PBEsol run on (10-10)-oriented hexagonal Ti₃Ru₂Sn₃ surface (#189), t_film = 12.6 Å finished: density of states within about 0.2 eV of the Fermi energy = 0.658 states/eV per atom
r2SCAN run on tetragonal SrMg₂PtSi (#107), point defect Au_{Pt}, substitution level 1/5 finished: length of lattice vector a = 4.458 Å, lattice constant c = 11.23 Å, mean dopant–nearest-neighbour distance = 2.472 Å, atomic volume change ΔΩ/Ω0 = 0.753 %
r2SCAN run on cubic Rh₇Ga (#225), point defect Va_{Ga} (q = 0), 32-atom supercell, Ga-rich conditions finished: energy of formation = 3.2 eV
HSE06 run on SrPd₂Sb₂, (100)-cut slab, thickness ≈ 14 Å finished: calculated energy band gap = 0.0 eV
r2SCAN+D3(BJ) run on TaSn3S4Se4 (Pm), Cl substituting for Se (site 1 of 3), 1 in 8 finished: energy of substitution = -0.9 eV
SCAN+rVV10 run on orthorhombic YAuSi (#36) finished: density of states within about 0.4 eV of the Fermi energy = 0.407 states/eV per atom
LDA run on CrIr₅, (10-10)-cut slab, thickness ≈ 12 Å, indexed as {11-20} in the underlying hexagonal cell finished: workfunction = 4.8 eV
PBEsol+DMFT run on Ti₆In₂N, (111)-cut slab, thickness: approx. 10 Å, indexing: ordered cell, substitution: Sc for outermost In finished: largest screened d-shell local moment in the paramagnetic phase = 0.392 μ_B, largest instantaneous d-electron local moment = 1.683 μ_B, mass enhancement m*/m = 1.314
SCAN+rVV10 run on LiAlO2 (I41/amd), (110) surface, 9.6 Å film finished: VBM depth below vacuum = 6.0 eV
TPSS run on tetragonal Cr₈B₃C (#89) (remark: doubtful: it includes the strain energy of another functional's geometry) finished: ΔHf = -0.3 eV per atom
HSE06 run on trigonal In₂PAs (#156), point defect Va_{As} (q = 0) (site 1 of 4), cell size N_atoms = 48 (remark: doubtful) finished: calculated largest energy gap near the Fermi level = 0.270 eV, net spin magnetization integrated over the cell = 1 μ_B
r2SCAN run on monoclinic Ba₃Sr₃Ir₃Al₂Ga (#8) finished: ΔHf = -0.5 eV per atom
rMS-RPBEl run on orthorhombic Fe₂P (#62) (remark: doubtful: it includes the strain energy of another functional's geometry) finished: ΔHf = -0.4 eV per atom [experiment: Fe2P (P-62m): formation enthalpy -160.25 kJ/mol (298 K)]
PBEsol run on orthorhombic CsRbC₂ (#62), point defect Va_{C} (q = 0), cell size N_atoms = 32 finished: net spin magnetization integrated over the cell = 2 μ_B, highest spin magnetic moment among all atomic sites = 1.504 μ_B
PBEsol run on trigonal RbLiPdF₆ (#149) (remark: doubtful) finished: CBM effective mass = 6.14 m_e
HSEsol run on orthorhombic ScPd (#63) finished: calculated energy band gap = 0.0 eV [experiment: ScPd (CsCl type, Pm-3m): band gap 0 eV (a metal, no gap)]
PBEsol run on KSrCaBiO5 (Imm2) finished: ΔHf = -2.0 eV per atom
r2SCAN+D3(BJ) run on monoclinic BaSr₅S₃I₆ (#8) finished: cell volume per atom = 38 Å³/atom
r2SCAN run on trigonal AgCuAl₂ (#156), point defect In_{Al} (next to 3 Ag and 9 Al), substitution level 1/18 finished: length of lattice vector a = 2.868 Å, lattice constant c = 8.610 Å, mean dopant-site bond length (CN = 12) = 2.888 Å, atomic volume change ΔΩ/Ω0 = 1.601 %
HSE06 run on perovskite LaZrNO₂, point defect Va_{O} (q = 0), cell size N_atoms = 40 finished: calculated largest energy gap near the Fermi level = 1.641 eV, calculated E_gap (HOMO-LUMO) = 0.690 eV [experiment: undoped LaZrNO2 (Pnma): band gap 2.8 eV]
PBEsol run on tetragonal MnTi₂O₄ (#141) finished: length of lattice vector a = 5.979 Å, lattice constant c = 8.456 Å
HSE06 run on tetragonal Ga₂Te₅ (#87), point defect Mo_{Ga}, substitution level 1/8 (remark: doubtful) finished: calculated largest energy gap near the Fermi level = 0.578 eV [experiment: Ga2Te5 (I4/m): smallest direct gap 1.36 eV (film, optical absorption corrected for scattering)]
PBEsol run on Pt3Cu2In (Cmmm) finished: bulk modulus B0 = 207 GPa
PBEsol run on trigonal RhCo₃Ni₂ (#156) (remark: without LO-TO splitting) finished: ω_max(Γ) = 299 cm^-1